Simulation summary

Within PBE, Ga2NAs [Pmn21] is found to have a volume of 17 Å³ per atom. L12 CuNi3 was studied in MACE-MPA-0 (machine-learned potential), where its volume equals 11 Å³ per atom. Within r2SCAN, monoclinic silver monoxide is found to have a volume of 14 Å³ per atom. As measured, AgO (P21/c) has a volume of 13.33 Å³/atom (diffraction). NaAgTaSbO6 [R3] was studied in SevenNet-0 (machine-learned potential), where its volume equals 12 Å³ per atom. Within LDA, MnBiSbTe4 [R3m] is found to have a volume of 29 Å³ per atom. Within PET-OMat-S (machine-learned potential), orthorhombic magnesium germanium nitride is found to have a volume of 12 Å³ per atom. SnGe3O8 [P2/m] was studied in rigid-ion Morse (force field), where its volume equals 10 Å³ per atom. Within r2SCAN+D3(BJ), chalcopyrite copper gallium selenide [I-42d] is found to have a volume of 21 Å³ per atom. In the lab, it shows a volume of 21.76 Å³/atom (293 K, diffraction). Within SevenNet-0 (machine-learned potential), SnPbZrTiO6 [Pmm2] is found to have a volume of 14 Å³ per atom. Within PBE, Ta3Hf5Si8 [Pmm2] is found to have a volume of 17 Å³ per atom. V2CSi [R-3m] was studied in PBEsol, where its volume equals 11 Å³ per atom. monoclinic zirconium oxide was studied in LDA, where its volume equals 11 Å³ per atom. Measurements on it find a volume of 11.72 Å³/atom (diffraction). Within r2SCAN, body-centered cubic radium is found to have a volume of 73 Å³ per atom. Experimentally, it has a volume of 68.22 Å³/atom (diffraction). Mg3ZnSn2Si2O12 [R3] was studied in PBEsol, where its volume equals 10 Å³ per atom. ScCu2N2I [P-6m2] was studied in r2SCAN, where its volume equals 15 Å³ per atom. Within PBEsol, ordered Si0.5Ge0.5 [Fm-3m] is found to have a volume of 17 Å³ per atom. CoAuSi2 [Pmn21] was studied in PBE, where its volume equals 14 Å³ per atom. Within PBEsol, MnP-type palladium monogermanide is found to have a volume of 16 Å³ per atom. Experiment gives it a volume of 15.75 Å³/atom (diffraction). MnZnO2 [P-6m2] was studied in MACE-MPA-0 (machine-learned potential) (remark: not the ground state), where its volume equals 13 Å³ per atom. Within r2SCAN, Li2Nb2N3F3 [C2] is found to have a volume of 12 Å³ per atom. Cu3VSeS3 [R3m] was studied in PBEsol, where its volume equals 19 Å³ per atom. Within MACE-MPA-0 (machine-learned potential), YSc4GaN6 [C2] is found to have a volume of 12 Å³ per atom. Within PBE+D3, InGaSSe [P3m1] is found to have a volume of 26 Å³ per atom. Within PET-OMAD-S (machine-learned potential), AlBP2 [P3m1] is found to have a volume of 16 Å³ per atom. Ag4OF [P2/m] was studied in PBEsol, where its volume equals 14 Å³ per atom. TaNb2N3 [R32] was studied in PET-MAD-S 1.6 (machine-learned potential), where its volume equals 11 Å³ per atom. Within MACE-MPA-0 (machine-learned potential), cubic perovskite barium ruthenium trioxide is found to have a volume of 13 Å³ per atom. When BaRuO3 (R-3m) is measured, the volume is 13.78 Å³/atom (diffraction). AuNiSn [I4/mmm] was studied in PBEsol, where its volume equals 17 Å³ per atom. Within revPBE, Na2VBiO6 [R3] is found to have a volume of 14 Å³ per atom. Within PET-MAD-S 1.6+D3(BJ) (machine-learned potential), luzonite-type In3GaAs4 [P-43m] is found to have a volume of 27 Å³ per atom. Mg2CdZnO4 [P3m1] was studied in PBE, where its volume equals 13 Å³ per atom. InGaTe2 [R-3m] was studied in PW91, where its volume equals 29 Å³ per atom.